ordered CrSe0.5Te0.5 (space group P4mm) / rev-vdW-DF2 / cell volume per atom: 20.2 Å^3/atom
Ti2CN (space group P4/mmm) / GFN1-xTB (tight binding) / cell volume per atom: 9.5 Å^3/atom
B1 BaO / PBEsol / cell volume per atom: 21.2 Å^3/atom
ordered Sn0.2Si0.4Ge0.4 (space group Cm) / r2SCAN / cell volume per atom: 23.8 Å^3/atom
ordered SrZr0.5Ti0.5O3 (space group I4/m) / rigid-ion Morse (force field) / cell volume per atom: 13.1 Å^3/atom
Ba2TiSnO6 (space group P4mm) / MACE-MPA-0 (machine-learned potential) / cell volume per atom: 14.0 Å^3/atom
wurtzite ZnS (space group P63mc) / LDA / cell volume per atom: 18.7 Å^3/atom [experiment: volume = 19.81 Å³/atom (diffraction)]
MoSi2-type CuHf2 / PET-OMat-S (machine-learned potential) / cell volume per atom: 18.7 Å^3/atom [experiment: volume = 18.64 Å³/atom (diffraction)]
Cd3SeTe2 (space group P31m) / Stillinger-Weber (force field) / cell volume per atom: 31.8 Å^3/atom
alpha-GeTe (space group R3m) / r2SCAN / cell volume per atom: 27.6 Å^3/atom [experiment: GeTe (Fm-3m): volume = 27.27 Å³/atom (diffraction)]
Ta2GaScO8 (space group Cm) / SevenNet-0 (machine-learned potential) / cell volume per atom: 13.1 Å^3/atom
PbZn2Cd2GeO8 (space group Pmm2) / PBE / cell volume per atom: 13.1 Å^3/atom
hexagonal close-packed La / LDA / cell volume per atom: 32.7 Å^3/atom [experiment: La (Fm-3m): volume = 37.13 Å³/atom (diffraction)]
HfZr3Mn8 (space group P3m1) / SevenNet-0 (machine-learned potential) / cell volume per atom: 14.4 Å^3/atom
ordered W0.5Mo0.5S0.5Te1.5 (space group C2/m) / rVV10 / cell volume per atom: 24.6 Å^3/atom
Pb4TaSc (space group F222) / PET-OMAD-S (machine-learned potential) / cell volume per atom: 23.8 Å^3/atom
Nb2PdS6 (space group C2/m) / r²SCAN+rVV10 / cell volume per atom: 19.6 Å^3/atom
rock-salt ScN (space group Fm-3m) / PBEsol / cell volume per atom: 11.2 Å^3/atom [experiment: volume = 10.94 Å³/atom (diffraction)]
NaCl-type YAs / MACE-MPA-0 (machine-learned potential) / cell volume per atom: 24.9 Å^3/atom [experiment: volume = 24.21 Å³/atom (diffraction)]
Si3Ge5 (space group P-43m) / r2SCAN / cell volume per atom: 21.8 Å^3/atom
Pb4Sn2S4TeSe (space group C2) / LAK / cell volume per atom: 30.9 Å^3/atom
chalcopyrite CdGeAs2 (space group I-42d) / LDA / cell volume per atom: 24.5 Å^3/atom
ordered In0.5Ga0.5As (space group Cm) / MACE-MPA-0+D3(BJ) (machine-learned potential) / cell volume per atom: 25.9 Å^3/atom
SnPb4Se5 (space group R-3m) / PET-OMAD-S (machine-learned potential) / cell volume per atom: 28.0 Å^3/atom